{"formula": "3R-GaSe", "case": "two-dimensional crystal, 1-layer slab", "xc": "LDA", "calculated bandgap energy [eV]": 1.90, "experiment": "GaSe (R3m): band gap = 3.5 eV (film, doped, 1 layer, 77 K, Scanning tunnelling spectroscopy)"}
{"formula": "yellow ITl", "case": "two-dimensional crystal, 3-layer-thick film", "xc": "HSE06@PBE", "calculated bandgap energy [eV]": 2.73, "experiment": "bulk ITl (Cmcm): band gap = 2.79 eV"}
{"formula": "ScInN2", "sg": "P3m1", "xc": "HSE06", "calculated bandgap energy [eV]": 2.54}
{"formula": "hexagonal GeSn", "sg": "P6₃mc", "case": "(101̄0) surface, 11.2-Å-thick slab passivated with hydrogen", "xc": "PBEsol", "calculated bandgap energy [eV]": 0.44}
{"formula": "rhombohedral N₄NbTi₂Zr", "sg": "R3m", "case": "(112̄0) surface, 7.7 Å thick film", "xc": "r2SCAN", "calculated bandgap energy [eV]": 0.00}
{"formula": "monoclinic Ga₈SSe₆Te", "sg": "Cm", "xc": "PBE+D3(BJ)", "calculated bandgap energy [eV]": 0.68}
{"formula": "In", "case": "(111) slab, thickness: approx. 8 Å", "xc": "r2SCAN", "calculated bandgap energy [eV]": 0.00}
{"formula": "monoclinic PtSe₄Sn", "sg": "C2/m", "case": "two-dimensional crystal, 1-layer slab", "xc": "PBE+D3(BJ)", "calculated bandgap energy [eV]": 0.81}